| Compound | Symmetry | Case | experiment | Theory | Result |
|---|---|---|---|---|---|
| Li₂In₂SiS₆ | Cc | - | band gap = 3.61 eV (powder) | r2SCAN+rVV10 | computed E_gap 2.60 eV |
| PbGa₂O₄ | Ama2 | - | volume = 15.07 Å³/atom (diffraction) | HSE06 hybrid DFT | mean atomic volume 15.4 Å^3/atom |
| Sr₃Sc₄O₉ | R3 | (011̄2)-oriented surface | - | r2SCAN meta-GGA | γ_surf 1.04 J m⁻² |
| SrAuGa | Pnma | - | - | r2SCAN meta-GGA | formation enthalpy -0.70 eV/atom |